Simulation summary

r2SCAN+rVV10 run on InAlSe₃ (R3m) finished: theoretical smallest direct gap = 1.57 eV
HSE06 hybrid DFT run on K₃GaI₆ (Cmc2₁) finished: theoretical smallest direct gap = 2.90 eV, theoretical band gap with SOC = 2.67 eV
HSE06 hybrid DFT run on Tl₂CaS₂ (R3̄m) finished: theoretical smallest direct gap = 2.25 eV
HSE06 hybrid DFT run on SnSe₂ (tin(IV) selenide) (Fd3̄m) finished: theoretical smallest direct gap = 1.23 eV; vs experiment: SnSe2 (P-3m1): smallest direct gap = 1.62 eV (optical measurement)
HSE06 hybrid DFT run on Al₂GeSe (I4̄2d) finished: theoretical smallest direct gap = 2.01 eV, density ρ = 3.59 g cm⁻³, decomposition energy (negative if stable) = 13 meV atom⁻¹
HSE06 hybrid DFT run on BaCaMg₄Bi₄ (P3̄m1) finished: theoretical smallest direct gap = 1.07 eV
HSE06 hybrid DFT run on Ga2AlP3 (Pmma) finished: theoretical smallest direct gap = 1.14 eV
HSE06 hybrid DFT run on LaBi₅O₉ (Cm) finished: theoretical smallest direct gap = 2.13 eV
HSE06 hybrid DFT run on Y₃ScO₆ (R3̄) finished: theoretical smallest direct gap = 6.23 eV, theoretical band gap with SOC = 6.21 eV, density ρ = 4.83 g cm⁻³, decomposition energy (negative if stable) = -5 meV atom⁻¹
HSE06 hybrid DFT run on ZnBe₂S₃ (Fdd2) finished: theoretical smallest direct gap = 4.10 eV
HSE06 hybrid DFT run on ReSeS (rhenium selenide sulfide) (P1̄) finished: theoretical smallest direct gap = 1.06 eV; vs experiment: ReSeS (alloy, P-1): optical gap = 1.39 eV (exciton peak in optical absorption)
r2SCAN meta-GGA run on MgSn₂WO₆ (R3) finished: theoretical smallest direct gap = 2.09 eV
HSE06 hybrid DFT run on Ba₆Sn₂OS (P2₁/c) finished: theoretical smallest direct gap = 0.80 eV
HSE06 hybrid DFT run on Lu₂CrTh₃O₁₂ (Cm) finished: theoretical smallest direct gap = 2.69 eV
HSE06+D3 run on MgAlNOF₆ (Imma) finished: theoretical smallest direct gap = 2.92 eV, density ρ = 2.64 g cm⁻³, decomposition energy (negative if stable) = 41 meV atom⁻¹
HSE06 hybrid DFT run on Bi8TiF6 (P21/m) finished: theoretical smallest direct gap = 1.53 eV